First-principles data

As measured, GaP (P63mc) has a band gap of 2.19 eV (nanostructure, film, 10 K, photoluminescence excitation). Within HSE06@PBE, hexagonal GaP is found to have a calculated min. direct gap of 2.159 eV.
half-Heusler TiCoSb [F-43m] was studied in rVV10, where its calculated min. direct gap equals 1.673 eV.
Within DFT-HSE06, CaFSbZn [P4/nmm, tetragonal] is found to have a calculated min. direct gap of 1.070 eV.
Within PBE0@PBE, HfPtSi [F-43m, cubic] (+1.5% isotropic strain within the (111) plane) is found to have a calculated min. direct gap of 3.279 eV.
Measurements on MgO3Si (enstatite, Pbca) at ambient pressure find a band gap of 8.8 eV (300 K, normal-incidence specular reflectance). ilmenite-type MgO3Si (P = 12 GPa) was studied in GLLB-SC, where its calculated min. direct gap equals 10.58 eV.
CdS2Zn [P-4m2, tetragonal] (lattice parameters set to CdZnSe2 values) was studied in PBEsol0, where its calculated min. direct gap equals 2.709 eV.
In the lab, unstrained BrNa (rock salt, Fm-3m) shows a band gap of 7.1 eV (mostly low-temperature values). BrNa [Fm-3m, cubic] (lattice parameters set to NaCl values) was studied in DFT-PBEsol, where its calculated min. direct gap equals 4.623 eV.
Au3CsTe2 [P-3m1, trigonal] (lattice parameters set to CsAu3Se2 values) was studied in PBE0, where its calculated min. direct gap equals 2.829 eV.
As measured, unstrained SrTe (Fm-3m) has a smallest direct gap of 3.6 eV (optical spectroscopy). Within GW (G0W0@PBE), rock-salt SrTe [Fm-3m, cubic] (+3.6% isotropic strain within the (111) plane) is found to have a calculated min. direct gap of 3.558 eV.
Within GW (G0W0@PBE), ScAlN2 [R-3m] is found to have a calculated min. direct gap of 3.849 eV.
Experimentally, NSbSr3 (Pm-3m) has an optical gap of 1.15 eV (at an unstated temperature, by diffuse reflectance, on a powder). cubic antiperovskite NSbSr3 was studied in HSE06@PBE, where its calculated min. direct gap equals 1.153 eV.
In experiments on unstrained AlAs (F-43m), the smallest direct gap is 3.02 eV (300 K). Within HSE06@PBE, cubic AlAs (uniaxial [111] strain of -1%) is found to have a calculated min. direct gap of 2.780 eV.